{"formula": "MgZnO2", "sg": "P-4m2", "case": "at 3 GPa", "xc": "DFT (r2SCAN)", "relative volume change [%]": -2.044}
{"formula": "GaAl2As3", "sg": "C222_1", "xc": "DFT (PBEsol)", "bulk modulus [GPa]": 71}
{"formula": "K3MgCdBiO6", "sg": "C2", "xc": "DFT (r2SCAN)", "formation energy from the elements [eV per atom]": -1.67}
{"formula": "Ga3Ge", "sg": "Fm-3m", "xc": "DFT (PBEsol)", "remark": "doubtful: the k-mesh, or the interpolation on it, may be too coarse", "electronic density of states near the Fermi level (within about 0.2 eV) [states/eV per atom]": 0.352, "mean Fermi speed [10⁵ m/s]": 13.21}
{"formula": "Ir8PdPt", "sg": "P4/m", "xc": "hybrid DFT (HSE06)", "calculated band-gap energy [eV]": 0.00}
{"formula": "InAsS4", "sg": "I-4", "xc": "PET-OMAD-S+D3(BJ) (machine-learned potential)", "remark": "doubtful: it relaxed to a cell whose proportions differ from the given one's by over 8%", "softest optical mode frequency at q = 0 (negative if unstable) [cm-1]": 76.06}
{"formula": "BaAg2HfSe4", "sg": "I222", "xc": "AM05", "formation energy from the elements [eV per atom]": -0.98}
{"formula": "Ge2SSeTe2", "sg": "P3m1", "xc": "LDA+SOC", "calculated band-gap energy [eV]": 0.00}
{"formula": "lithium azide (LiN3)", "sg": "R-3m", "xc": "HSE06+BSE", "binding energy E_bind of the lowest momentum-direct exciton [eV]": 3.367}
{"formula": "Cs2KMoBrF5", "sg": "I4mm", "case": "+3% biaxial strain parallel to (001)", "xc": "DFT (r2SCAN)", "magnetic moment per atom [μ_B/atom]": 0.30}
{"formula": "Ba3Sc2ZrO9", "sg": "P-3m1", "case": "+1.5% biaxial strain in the (11-20) plane", "xc": "DFT (r2SCAN)", "softest optical mode frequency at q = 0 (negative if unstable) [cm-1]": 79.46}
{"formula": "ZnPt2Ga", "sg": "I4/mmm", "xc": "hybrid DFT (HSE06)", "remark": "doubtful: it includes the strain energy of another functional's geometry", "formation energy from the elements [eV per atom]": -0.74}
{"formula": "Zr6PtIn", "sg": "Pm-3", "xc": "DFT (r2SCAN)", "formation energy from the elements [eV per atom]": -0.44}
{"formula": "hexagonal close-packed aluminum", "case": "[0001] axis strained uniaxially by +1.6%", "xc": "DFT (LDA)", "remark": "doubtful", "energy relative to the unstrained structure [meV/atom]": 1.605}
{"formula": "Sr4Sc4InGa3", "sg": "I4mm", "xc": "DFT (r2SCAN)", "density [g/cm^3]": 3.988, "average nearest-neighbor distance [angstrom]": 2.983, "lattice parameter along the a axis [angstrom]": 6.957, "lattice parameter c [angstrom]": 14.70, "mean nearest-neighbour (NN) distance of indium for a coordination number of 4 [angstrom]": 2.944, "mean nearest-neighbour (NN) distance of gallium for a coordination number of 4 [angstrom]": 2.818}
{"formula": "GeSiCSn", "sg": "Cc", "case": "10 GPa", "xc": "hybrid DFT (HSE06)", "remark": "without LO-TO splitting", "highest-frequency Γ mode without LO–TO splitting [cm-1]": 838}
{"formula": "CsCl-type YCu", "xc": "DFT (LDA)", "atomic volume [Å3/atom]": 19.3}
{"formula": "Pb3GeTe8", "sg": "P422", "xc": "DFT (r2SCAN)", "electronic density of states near the Fermi level (within about 0.4 eV) [states/eV per atom]": 0.140, "maximum phonon frequency at Γ (simulation cell) [cm-1]": 173.8}
{"formula": "La3C2", "sg": "P-3m1", "xc": "hybrid DFT (HSE06)", "electronic density of states near the Fermi level (within about 0.2 eV) [states/eV per atom]": 0.314}
{"formula": "tin monoxide (SnO)", "sg": "Pca2_1", "case": "4 GPa", "xc": "DFT (LDA)", "atomic volume [Å3/atom]": 15.5, "experiment": "SnO (P4/nmm) at ambient pressure: volume 18.13 Å³/atom (296 K, diffraction)"}
{"formula": "GaAlP2", "sg": "P-4m2", "case": "at 6 GPa", "xc": "GFN1-xTB (tight binding)", "atomic volume [Å3/atom]": 20.4}
{"formula": "WNbS2Se2", "sg": "R3m", "xc": "hybrid DFT (HSE06)", "remark": "doubtful: it includes the strain energy of another functional's geometry", "formation energy from the elements [eV per atom]": -0.88}
{"formula": "Heusler InLaAg2", "xc": "hybrid DFT (HSE06)", "softest optical mode frequency at q = 0 (negative if unstable) [cm-1]": 79.46}
{"formula": "TaMoAu2", "sg": "Pmmm", "xc": "MACE-MPA-0 (machine-learned potential)", "bulk modulus [GPa]": 217}
{"formula": "MgCd3O4", "sg": "P-43m", "xc": "hybrid DFT (HSE06)", "calculated band-gap energy [eV]": 1.83}
{"formula": "Zr4CdAg", "sg": "P4/mmm", "xc": "hybrid DFT (HSE06)", "remark": "without LO-TO splitting", "highest-frequency Γ mode without LO–TO splitting [cm-1]": 206}
{"formula": "BaMg2AgIn", "sg": "I4mm", "xc": "HISS+SOC", "atomic volume [Å3/atom]": 28.9}
{"formula": "RhBr3", "sg": "C2/m", "xc": "HSE06+D3", "remark": "without LO-TO splitting", "highest-frequency Γ mode without LO–TO splitting [cm-1]": 271}
{"formula": "VWRhPd", "sg": "Pmmm", "xc": "DFT (LDA)", "atomic volume [Å3/atom]": 13.7}
{"formula": "Li4CuNCl2", "sg": "Immm", "xc": "hybrid DFT (HSE06)", "electron effective mass m* [m₀]": 0.51}
{"formula": "Ni3In2Se2 shandite", "case": "under biaxial strain of -2.25% in the (11-20) plane, other dimensions fixed", "xc": "DFT (PBEsol)", "softest optical mode frequency at q = 0 (negative if unstable) [cm-1]": 88.18}
{"formula": "Sn3GeC4", "sg": "Amm2", "xc": "SevenNet-l3i5 (machine-learned potential)", "atomic volume [Å3/atom]": 15.6}